Formula, Space group, Case, Theory, Remark, Result, experiment
ZnAgGaTe₃ (zinc silver gallium telluride), "Cm, monoclinic", -, DFT-PBEsol, doubtful: the gap is so narrow that the bands may be crossed or inverted, computed band gap 0.1 eV, -
Lu₆P₃TeSe₂, "C2/m, monoclinic", -, DFT (r2SCAN), -, lowest optical phonon at the zone centre (negative if imaginary) 76.54 cm⁻¹, -
C3Si2, I41/amd, -, DFT-PBEsol, -, volume 9 Å³ per atom, -
Sr₄N₂Se, "Cmcm, orthorhombic", -, DFT (r2SCAN), -, hole mass (harmonic mean over directions) 1.104 m_e, -
ScAlCO, "P6₃mc, hexagonal", +0.8% uniaxial strain along [1-100], DFT (r2SCAN), -, mean transverse strain -0.156 %, -
intermetallic CrMo₄, "R-3m, rhombohedral", -, PET-OMat-S (machine-learned potential), -, lowest optical phonon at the zone centre (negative if imaginary) 196.6 cm⁻¹, -
intermetallic Mo₂RuCu, "P4mm, tetragonal", -, DFT (LDA), -, computed band gap 0.0 eV, -
SnS₂ (tin sulfide), "R-3m, rhombohedral", +4.5% uniaxial strain along [1-100], optB88-vdW, -, computed band gap 1.0 eV, unstrained SnS2 (P-3m1): band gap = 2.31 eV
Li7AgO4, P-43m, -, MACE-MPA-0 (machine-learned potential), doubtful: the cell and its end members may not have kept one structure, energy of mixing from Li2O and Ag2O in the Fm-3m structure 73.56 meV/atom, -
CoMn, Pm-3m, -, hybrid DFT (HSE06), doubtful, volume 14 Å³ per atom, -
Ga₃AlP₂As₂, "P3m1, trigonal", "+2.4% uniaxial strain along [1-100], other dimensions held", DFT-PBEsol, -, computed band gap 0.8 eV, -
Ga₅P₃Sb₂, "R3m, rhombohedral", +1% biaxial strain in the (11-20) plane, PET-OMat-S (machine-learned potential), -, lowest optical phonon at the zone centre (negative if imaginary) 35.68 cm⁻¹, -
B19 WIr, -, -0.75% biaxial strain in the (100) plane, SCAN, -, "density of states within about 0.2 eV of the Fermi level 0.555 states/eV per atom; mean Fermi velocity 6.256 10⁵ m/s; energy relative to the unstrained cell 4.162 meV/atom; mean in-plane stress, positive in tension -6.042 GPa", -
intermetallic AuAg₂, "C2/m, monoclinic", -, SOGGA, -, density of states within about 0.4 eV of the Fermi level 0.246 states/eV per atom, -
In₃Al₂P₃As₂, "Imm2, orthorhombic", +2% biaxial strain in the (001) plane, GFN1-xTB (tight binding), -, "energy relative to the unstrained cell 3.686 meV/atom; mean in-plane stress, positive in tension 1.175 GPa", -
BaZnGe3, I4mm, -, hybrid DFT (HSE06), -, density of states within about 0.2 eV of the Fermi level 0.259 states/eV per atom, -
Al₆TeSe₅, "C2/m, monoclinic", -, HISS, -, volume 21 Å³ per atom, -
Cs3SO4H, P-43m, -, MS2, -, hole mass (harmonic mean over directions) 0.615 m_e, -
InGaSb₂Se₂Te₄, "Pm, monoclinic", -, BEEF-vdW, -, formation energy -0.2 eV per atom, -
ZrMoN₂ (zirconium molybdenum nitride), "P312, trigonal", -, hybrid DFT (HSE06), -, volume 11 Å³ per atom, -
cubic diamond (C), -, +4.5% shear strain between [110] and [001], hybrid DFT (HSE06), -, computed smallest direct gap 6.247 eV, unstrained C (Fd-3m): smallest direct gap = 7.3 eV (ultraviolet reflectance with Kramers-Kronig analysis)
Zr2Ta2SiGe, Imma, -, hybrid DFT (HSE06), -, formation energy -0.8 eV per atom, -
intermetallic CoCuAl₄, "R-3m, rhombohedral", -, DFT (r2SCAN), -, "resistivity times mean free path, ρλ (along c) 11.45 10⁻¹⁶ Ω m²", -
Ta2Sn, I4/mmm, -, DFT-PBEsol, -, "density of states within about 0.2 eV of the Fermi level 0.450 states/eV per atom; mean Fermi velocity 5.039 10⁵ m/s; Drude plasma energy (mean over directions) 4.300 eV; Drude plasma energy (in the basal plane) 4.092 eV; Drude plasma energy (along c) 4.689 eV; resistivity times mean free path, ρλ (mean over directions) 16.02 10⁻¹⁶ Ω m²", -
ZrHfRu, I4mm, -, r²SCAN+SOC, -, density of states within about 0.2 eV of the Fermi level 0.918 states/eV per atom; mean Fermi velocity 3.336 10⁵ m/s, -
In₆PSb₅, "C222, orthorhombic", at 2 GPa, DFT-PBEsol, -, volume 32 Å³ per atom, -
LiTlS (lithium thallium sulfide), "P3m1, trigonal", -, DFT-PBEsol, -, bulk modulus 17 GPa, -
CuSnSb₂ (copper tin antimonide), "Cmmm, orthorhombic", -, DFT (LDA), -, density of states within about 0.2 eV of the Fermi level 0.496 states/eV per atom, -
intermetallic CeAu₂Cd, "Fm-3m, cubic", -, WC, -, spin polarisation near the Fermi level 46.02 %; largest spin moment on one atom 0.502 μB, -
Mn₂AlB₂ MAB phase, "Cmmm, orthorhombic", -2% uniaxial strain along [100], DFT (r2SCAN), -, volume 9 Å³ per atom, unstrained Mn2AlB2 (Cmmm): volume = 9.35 Å³/atom (diffraction)
intermetallic Hf₂NbRh₆Zn₃, "Immm, orthorhombic", -, DFT-PBEsol, -, bulk modulus 212 GPa, -
intermetallic Y₂PdAg, "P4/mmm, tetragonal", -, rev-vdW-DF2, -, lowest optical phonon at the zone centre (negative if imaginary) 83.49 cm⁻¹, -